Simulation summary

| Crystal | Space group | Case | Theory | Remark | Result | experimental value |
|---|---|---|---|---|---|---|
| CsZn2Al2 | I4/mmm | - | LDA | - | enthalpy of formation 0.20 eV per atom | - |
| h-BN | P63/mmc | biaxial ε∥ = -0.5%, (0001) plane | TPSS | doubtful | hole conductivity effective mass (directional harmonic mean) 1.150 m0 | - |
| TaNbO5 | Pmc21 | - | GGA-PBE | - | calculated minimum vertical band gap 2.722 eV | - |
| ordered Sn0.25Si0.75O2 | C2 | - | RPBE | - | CBM effective mass 0.96 m0 | - |
| LuScTa2O8 | P2 | - | r²SCAN | - | avg. NN distance at the Lu site (6 neighbors) 2.217 Å | - |
| YSc2InN4 | I-4m2 | - | PET-OMAD-S (machine-learned potential) | - | cell volume per atom 12.3 Å³ per atom | - |
| In2BiF | P4/nmm | -1.6% biaxial strain in the (001) plane | r2SCAN+rVV10 | - | electronic DOS in a window of about ±0.2 eV centered on the Fermi energy 0.241 states/eV per atom | - |
| Al2SiO5 | Pnnm | biaxial ε∥ = -0.75%, (001) plane | rigid-ion Morse (force field) | - | ΔE vs. the undeformed cell 0.944 meV per atom; average in-plane normal stress (+ tensile, − compressive) -1.943 GPa | - |
| CdHgAsCl | P3m1 | - | optB88-vdW | - | lowest zone-centre optic mode frequency (negative when imaginary) 31.78 cm-1 | - |
| Ca4Cu2PbBi | R-3m | - | PET-OMAD-S (machine-learned potential) | without LO-TO splitting | highest-frequency Γ mode without LO–TO splitting 183 cm-1 | - |
| Bi2SbSe3 | P-3m1 | - | GGA-PBEsol | - | cell volume per atom 26.4 Å³ per atom | - |
| half-Heusler LuPtBi | F-43m | - | GGA-PBE | - | electronic DOS in a window of about ±0.4 eV centered on the Fermi energy 0.088 states/eV per atom | - |
| AlB2-type YB2 | P6/mmm | -1.5% uniaxial strain along [1-100] | GGA-PBEsol | - | cell volume per atom 11.7 Å³ per atom | unstrained YB2 (P6/mmm): volume = 11.98 Å³/atom (diffraction) |
| LiBr | P63/mmc | -2% biaxial strain in the (10-10) plane | GGA-PBE | - | static εr 12.4 | unstrained LiBr (Fm-3m): static permittivity = 13.25 (tabulated) |
| Sn2Si3 | R-3m | - | GGA-PBEsol | - | lowest zone-centre optic mode frequency (negative when imaginary) 32.68 cm-1 | - |
| wurtzite CdSe | - | - | GGA-PBEsol | - | enthalpy of formation -0.56 eV per atom | formation enthalpy = -146.8 kJ/mol (α, 298.15 K, Knudsen/torsion effusion) |
| ZrS2 | I41/amd | - | PBE+D3(BJ) | - | enthalpy of formation -1.55 eV per atom | ZrS2 (hexagonal, P-3m1): formation enthalpy = -577.4 kJ/mol, or -1.995 eV/atom (298 K) |
| AuAgSn8 | C222 | - | GGA-PBEsol | - | longest Ag bond length in the first coordination shell 2.898 Å | - |
| Ca2Ti2MnO8 | C2/m | - | LDA | - | largest on-site spin moment 2.874 μB | - |
| Ge5C7 | P3m1 | biaxial ε∥ = -1%, (0001) plane | rVV10 | - | cell volume per atom 11.7 Å³ per atom | - |
| γ-Cu3Sn | Fm-3m | - | WC | - | cell volume per atom 14.0 Å³ per atom | Cu3Sn (Cmcm): volume = 14.28 Å³/atom (293 K, diffraction) |
| Y3CrB7 | Cmcm | - | GGA-PBE | - | unit-cell edge length a 3.441 Å; b 15.82 Å; c-axis lattice parameter 9.349 Å | - |
| glaserite K1.5Na0.5SO4 | - | - | r²SCAN | - | elastic constant C33 84.07 GPa; elastic constant C44 19.60 GPa; Voigt-Reuss-Hill Poisson ratio ν_VRH 0.245; aggregate compressional wave velocity VP 5.049 km s⁻¹; polycrystalline transverse sound velocity 2.932 km s⁻¹; elastic Debye temperature θD 397.7 K | - |
| ordered Cd0.5Zn0.5S | P3m1 | - | PET-OMAD-S+D3(BJ) (machine-learned potential) | - | elastic constant C44 18.68 GPa; Voigt-Reuss-Hill Poisson ratio ν_VRH 0.357; aggregate compressional wave velocity VP 4.619 km s⁻¹; polycrystalline transverse sound velocity 2.175 km s⁻¹; elastic Debye temperature θD 263.1 K | - |